DFT results

Compound  Space group  System  Method  Remark  Result  observed
CdI2-type GeI2  P-3m1  sheet, 2 layers  LDA  doubtful  direction-averaged hole mass mh (harmonic mean) 1.289 m_e  -
TiCo2Al (110) surface  P4/mmm  4.1 Å film  MACE-MPA-0 (machine-learned potential)  -  surface energy σ 1.8 J m-2  -
HfSnO4  P21/m  (010) surface, 5.2 Å film  PBEsol  -  average nearest-neighbor distance ⟨dNN⟩ 2.018 Å; slab thickness between the outermost nuclei 4.361 Å; minimum distance between any two atoms 1.957 Å  -
BP  P63/mmc  sheet, 3 layers  LDA  -  E_vac − E_VBM 5.3 eV  -
zinc-blende GaSb  F-43m  (110) surface, 17.3 Å film  HSE06@PBE  -  calculated bandgap 0.9 eV  bulk GaSb (zincblende, F-43m): band gap = 0.81 eV (4 K)
alpha-thorium disilicide  -  Th-site La, 10% La  AM05  -  electronic density of states near the Fermi level (within about 0.4 eV) 0.668 states/eV per atom  -
In3P2Sb (11-20) surface  P3m1  6.5 Å film  PBEsol  -  electron affinity 4.6 eV  -
NiN2O6  Pa-3  neutral missing Ni atom, 36-atom cell, from the pure elements  LAK  doubtful: it includes the strain energy of another functional's geometry  formation enthalpy 6.0 eV  -
fluorite-type SrCl2  Fm-3m  -  r2SCAN+rVV10+SOC  -  average volume per atom 28 Å^3/atom  volume = 28.30 Å³/atom (diffraction)
GeSiO4  P21/c  (001) surface, 7.0 Å film  PBEsol  -  electron affinity 4.3 eV  -
ordered LiCd0.5Zn0.5P  R3m  -  WC  -  average volume per atom 17 Å^3/atom  -
SnZnTe2  R3m  -  MACE-MPA-0+D3(BJ) (machine-learned potential)  -  ΔEf -0.2 eV atom⁻¹  -
c-silicon (001) surface  -  4.1 Å film, hydrogen-capped  r2SCAN  -  E_vac − E_VBM 5.9 eV  -
portlandite (CaH2O2)  -  two-dimensional crystal, 1 layer  vdW-DF-cx  -  electron affinity 0.9 eV  -
PdSe2 (palladium diselenide)  Pa-3  (100) slab, 6.3 Å film  PBEsol  -  average nearest-neighbor distance ⟨dNN⟩ 2.463 Å; slab thickness between the outermost nuclei 4.631 Å; minimum distance between any two atoms 2.438 Å  -
CrMoCN (11-20) surface  P3m1  7.0 Å film  vdW-DF-cx  doubtful  work function 4.1 eV  -